| Compound | Space group | Case | expt. | Functional | Remark | Theoretical smallest direct gap [eV] |
|---|---|---|---|---|---|---|
| HfSnSi₂O₈ | I-4m2, tetragonal | -1.5% biaxial strain parallel to (001) | - | DFT-PBEsol | - | 3.060 |
| ZnSe | P63mc | on the lattice of ZnS | unstrained ZnSe (cubic, F-43m): band gap = 2.6 eV | HSE06@PBE | - | 2.922 |
| Pb₄SnS₃Te₂ | I4mm, tetragonal | -2% [110] uniaxial strain | - | DFT (LDA) | doubtful: the gap is so narrow that the bands may be crossed or inverted | 0.145 |
| indium(III) telluride | - | isolated sheet | - | DFT-PBE | - | 0.754 |
| WMoS₂Se₂ | Cm, monoclinic | - | WMoS2Se2 (alloy, P63/mmc): optical gap = 1.74 eV (nanostructure, UV-Vis absorbance) | PBE+D3(BJ) | - | 1.371 |
| ordered Sc₀.₅Al₀.₅N | R-3m, rhombohedral | +3.6% biaxial strain parallel to (10-10) | - | DFT (r2SCAN) | - | 1.758 |
| RbGaO₂ | Fd-3m, cubic | - | - | DFT-PBEsol | - | 2.578 |
| ordered AlP₀.₄As₀.₆ | Imm2, orthorhombic | in the Ga₅P₂As₃ lattice | - | PBE0 | - | 2.675 |
| 10H-silicon carbide | P3m1, trigonal | +3.6% axial strain along [1-100] at fixed cross-section | unstrained SiC (3C, F-43m): smallest direct gap = 6.0 eV (298 K) | GFN1-xTB (tight binding) | - | 2.931 |
| ordered Si₂.₅Ge₀.₅N₄ | Pm, monoclinic | +1.5% [100] uniaxial strain | - | HSE06@PBE | - | 5.752 |
| ordered Si₀.₅Ge₂.₅P₄ | Pm, monoclinic | at a pressure of 3 GPa | - | hybrid DFT (HSE06) | - | 0.448 |
| Zn₄S₂SeTe | Pmm2, orthorhombic | -1% biaxial strain parallel to (010) | - | HSE06@PBE | - | 2.110 |